When Al3As2Sb [P3m1] is calculated with GGA-PBEsol, the C33 is 126.9 GPa, the C44 is 30.40 GPa, the νH is 0.270, the Vickers hardness (empirical model) is 5.254 GPa, the polycrystalline longitudinal sound velocity is 5.320 km/s and the aggregate shear-wave velocity VS is 2.984 km/s.
When rhombohedral Li2VNbO6 [R-3] is calculated with GGA-PBEsol, the C33 is 291.8 GPa, the C44 is 106.8 GPa, the νH is 0.220, the polycrystalline longitudinal sound velocity is 8.182 km/s, the aggregate shear-wave velocity VS is 4.904 km/s and the ΘD (elastic) is 754.7 K.
When La2Se3 [R-3m] is calculated with DFT-LDA, the C33 is 30.08 GPa, the C44 is 3.11 GPa and the νH is 0.340.
We ran GGA-PBE on trigonal Tl2SnF6 [P-3m1] and found that its C33 is 31.88 GPa, its C44 is 5.08 GPa, its νH is 0.379, its polycrystalline longitudinal sound velocity is 2.251 km/s, its aggregate shear-wave velocity VS is 0.995 km/s and its ΘD (elastic) is 127.0 K.
We ran GGA-PBEsol on trigonal Cs2SnF6 [P-3m1] and found that its C33 is 35.43 GPa, its C44 is 13.40 GPa, its νH is 0.288, its polycrystalline longitudinal sound velocity is 3.032 km/s, its aggregate shear-wave velocity VS is 1.654 km/s and its ΘD (elastic) is 205.7 K.
We ran GGA-PBEsol on tetragonal YNi2Si2 [I4/mmm] and found that its C33 is 239.2 GPa, its C44 is 89.35 GPa, its νH is 0.284, its polycrystalline longitudinal sound velocity is 6.443 km/s, its aggregate shear-wave velocity VS is 3.538 km/s and its ΘD (elastic) is 480.9 K.
When rhombohedral LaSc2LuO6 [R3] is calculated with GGA-PBEsol, the C33 is 182.9 GPa and the C44 is 71.18 GPa.
Experiment gives InP (F-43m) a Poisson's ratio of 0.36, a longitudinal speed of sound of 4.99 km/s and a transverse speed of sound of 3.1 km/s. Experiment gives InP (zincblende, F-43m) a hardness of 520 kgf/mm². When WZ InP is calculated with r2SCAN meta-GGA, the C33 is 136.6 GPa, the C44 is 28.41 GPa, the νH is 0.286, the Vickers hardness (empirical model) is 5.162 GPa, the polycrystalline longitudinal sound velocity is 4.923 km/s and the aggregate shear-wave velocity VS is 2.694 km/s.
When WO2 [R3m] is calculated with rev-vdW-DF2, the C33 is 54.78 GPa, the C44 is 12.31 GPa and the νH is 0.258.
We ran r2SCAN meta-GGA on trigonal InAl2P3 [P3m1] and found that its C33 is 164.3 GPa, its C44 is 39.26 GPa, its νH is 0.270, its Vickers hardness (empirical model) is 6.800 GPa, its polycrystalline longitudinal sound velocity is 6.604 km/s and its aggregate shear-wave velocity VS is 3.709 km/s.
When Ba2AlNbO6 [P4/mmm] is calculated with GGA-PBE, the C33 is 207.6 GPa and the C44 is 115.8 GPa.
We ran GGA-PBEsol on trigonal Ga2CS [P3m1] (remark: doubtful) and found that its C33 is 152.7 GPa and its νH is 0.242.
When delafossite CuInO2 [R-3m] is calculated with GGA-PBEsol, the C33 is 336.5 GPa, the C44 is 17.69 GPa, the νH is 0.375, the polycrystalline longitudinal sound velocity is 5.375 km/s, the aggregate shear-wave velocity VS is 2.401 km/s and the ΘD (elastic) is 337.2 K.
We ran GGA-PBEsol on trigonal PbGa2H2 [P-3m1] and found that its C33 is 61.35 GPa, its C44 is 31.19 GPa, its in-plane Drude plasma frequency is 3.782 eV, its c-axis Drude plasma frequency is 2.034 eV, its in-plane ρλ product is 26.14 10⁻¹⁶ Ω m² and its νH is 0.295.
We ran GGA-PBEsol on rhombohedral GaScO3 [R32] and found that its C33 is 286.8 GPa, its C44 is 77.23 GPa, its νH is 0.317, its polycrystalline longitudinal sound velocity is 7.844 km/s, its aggregate shear-wave velocity VS is 4.057 km/s and its ΘD (elastic) is 614.0 K.
When BP [R3m] is calculated with DFT-LDA, the C33 is 18.51 GPa and the C44 is 8.57 GPa.
In experiments on BAs (cubic, F-43m), the Poisson's ratio is 0.22. We ran rev-vdW-DF2 on hexagonal BAs [P-6m2] and found that its C33 is 24.15 GPa, its C44 is 5.63 GPa and its νH is 0.235.
When CdZnTe2 [P3m1] is calculated with r2SCAN meta-GGA, the C33 is 87.88 GPa, the C44 is 15.41 GPa, the νH is 0.317, the polycrystalline longitudinal sound velocity is 3.464 km/s, the aggregate shear-wave velocity VS is 1.792 km/s and the ΘD (elastic) is 189.0 K.
We ran GGA-PBEsol on rhombohedral Lu2GaAlO6 [R3] and found that its C33 is 261.1 GPa, its C44 is 81.07 GPa, its νH is 0.309, its polycrystalline longitudinal sound velocity is 6.135 km/s, its aggregate shear-wave velocity VS is 3.227 km/s and its ΘD (elastic) is 481.5 K.
We ran GGA-PBEsol on rhombohedral AlBO3 [R-3c] (fixed GaBO3 cell) and found that its C33 is 252.9 GPa, its C44 is 82.86 GPa, its νH is 0.203, its polycrystalline longitudinal sound velocity is 9.484 km/s, its aggregate shear-wave velocity VS is 5.788 km/s and its ΘD (elastic) is 928.1 K.
We ran GGA-PBEsol on LaYO3 [P3m1] and found that its C33 is 151.9 GPa, its C44 is 72.10 GPa, its νH is 0.363, its polycrystalline longitudinal sound velocity is 5.459 km/s, its aggregate shear-wave velocity VS is 2.528 km/s and its ΘD (elastic) is 346.7 K.
Experimentally, GaN (P63mc) has a C33 of 398 GPa (wurtzite), a C44 of 100.1 GPa (wurtzite, 0 K, through-thickness acoustic resonance), a Poisson's ratio of 0.183 (298 K), a Knoop hardness of 10.8 GPa (wurtzite, 300 K), a longitudinal speed of sound of 7.799 km/s (single crystal, average of measured single-crystal elastic constants) and a transverse speed of sound of 4.444 km/s (single crystal, average of measured single-crystal elastic constants). When alpha-GaN is calculated with DFT-LDA, the C33 is 410.8 GPa, the C44 is 96.32 GPa, the νH is 0.265, the Vickers hardness (empirical model) is 17.10 GPa, the polycrystalline longitudinal sound velocity is 7.512 km/s and the aggregate shear-wave velocity VS is 4.251 km/s.
We ran DFT-LDA on tetragonal Sr2TiNbO6 [P4/mmm] and found that its C33 is 398.9 GPa and its C44 is 89.71 GPa.
When Pb2CdSe3 [P-3m1] is calculated with GGA-PBE, the C33 is 74.07 GPa, the C44 is 23.65 GPa, the νH is 0.327, the polycrystalline longitudinal sound velocity is 3.196 km/s, the aggregate shear-wave velocity VS is 1.622 km/s and the ΘD (elastic) is 178.7 K.